Calculated properties

IrCuAl4 (space group R-3m), neutral Cu vacancy, 24-atom cell, from the pure elements / DFT-PBE / formation energy: 1.34 eV
Zn$_4$ZrP$_2$As$_2$ (space group P4/mmm), neutral Zn-on-Zr antisite defect, 36 atoms per supercell / DFT-PBE (remark: doubtful: the average over energy may be far from the value at the Fermi level itself, and can even change the other way) / average DOS within approximately ±0.4 eV of the Fermi level: 0.202 states/eV per atom
zinc-blende AlAs (space group F-43m), neutral Li interstitial, 54-atom cell, Al-rich / DFT (r2SCAN) / formation energy: 0.39 eV
SnGe$_2$N$_4$ (space group P2$_1$/m) / DFT-PBEsol / bulk elastic modulus: 160 GPa
AlB2-type TiB2 (space group P6/mmm), neutral B vacancy, 24-atom cell / RPBE / average DOS within approximately ±0.4 eV of the Fermi level: 0.269 states/eV per atom
YCu (space group Pm$\bar{3}$m) / DFT (r2SCAN) / a-axis length: 3.463 Å / D$_{calc}$: 6.098 g/cm³ / ⟨d$_{NN}$⟩: 2.999 Å / mean Cu–neighbor distance (8 nearest neighbors): 2.999 Å [experimental value: a = 3.476 Å]
Ag$_5$PS$_4$ICl (space group Pm) / MACE-MPA-0 (machine-learned potential) / volume per atom: 24.0 Å^3/atom
wurtzite boron nitride, neutral missing N atom, 48 atoms per supercell / DFT-PBE / total spin magnetic moment of the cell: 1 μB / largest local spin magnetic moment μ$_{spin}$: 0.358 μB
NbW2S6, sheet / r2SCAN+SOC / E$_{vac}$ − E$_F$: 5.92 eV
PdPtSi$_2$ (space group P2$_1$/m), Ag-for-Pt substitution, 25% Ag substitution / DFT-PBEsol / average DOS within approximately ±0.4 eV of the Fermi level: 0.290 states/eV per atom
NaLiTaNbO$_6$ (space group C2) / DFT-PBE / volume per atom: 13.4 Å^3/atom
AlCu (space group P4/mmm) / DFT (r2SCAN) / average DOS within approximately ±0.2 eV of the Fermi level: 0.307 states/eV per atom / Fermi velocity averaged over the Fermi surface: 9.491 10⁵ m/s
demicheleite-(I) (BiSI) (space group Pnma), Cl substituting for S, 1 in 8 / DFT (LDA) / calculated max. energy gap near E$_F$: 1.415 eV / calculated E$_{gap}$ (HOMO-LUMO): 0.000 eV [experimental value: undoped BiSI (Pnma): band gap 1.59 eV]
Mg$_2$MoN$_2$Cl (space group P$\bar{6}$m2), Bi-for-Mo substitution, 1-in-4 replacement / optB88-vdW / ΔE$_{sub}$: 2.68 eV
MnSbSe$_2$I (space group C2/m), neutral Mn-on-Sb antisite defect, 30 atoms per supercell / DFT (LDA) / total spin magnetic moment of the cell: 34 μB / largest local spin magnetic moment μ$_{spin}$: 4.738 μB
Y3TiO6 (space group P-62m), P substituting for O (next to 2 Ti), 8.33% P / DFT (r2SCAN) / a-axis length: 6.930 Å / c lattice constant: 4.333 Å / average distance from the impurity site to the 2 nearest atoms: 2.297 Å / atomic volume change ΔΩ/Ω$_0$: 5.319 %
Zn2SeS (space group P3m1), (11-20) surface, 5.8 Å film / DFT (r2SCAN) / ionization potential: 6.29 eV
ZrTi$_4$N$_5$ (space group Immm) / DFT-PBEsol / a-axis length: 3.023 Å / length of lattice vector b: 4.294 Å / c lattice constant: 15.16 Å / D$_{calc}$: 5.952 g/cm³ / ⟨d$_{NN}$⟩: 2.109 Å / minimum interatomic distance: 2.095 Å
InBi (space group F-43m), (110) surface, 4.7 Å film / DFT-PBEsol / E$_{surf}$: 0.29 J m-2
TaWSSe$_3$ (space group P3m1), neutral missing Se atom (site 1 of 3), 24 atoms per supercell / PBE+D3(BJ) (remark: doubtful) / average DOS within approximately ±0.4 eV of the Fermi level: 0.336 states/eV per atom
Sr3Li (space group Fm-3m) / DFT-PBEsol (remark: doubtful) / direction-averaged ω$_p$: 2.829 eV
AuCuSnBi (space group P3m1), Sb substituting for Sn, 1 in 9 / PBE+D3 (remark: doubtful: it includes the strain energy of another functional's geometry) / ΔE$_{sub}$: 0.14 eV
HfZrC$_2$ (space group P4/mmm), neutral Zr-on-Hf antisite defect, 32-atom supercell, referenced to the pure elements / PET-MAD-S 1.6 (machine-learned potential) / formation energy: 0.14 eV
FeB-type YNi(0 1 0) surface, 6.2-Å-thick slab / DFT-PBE / E$_{vac}$ − E$_F$: 3.49 eV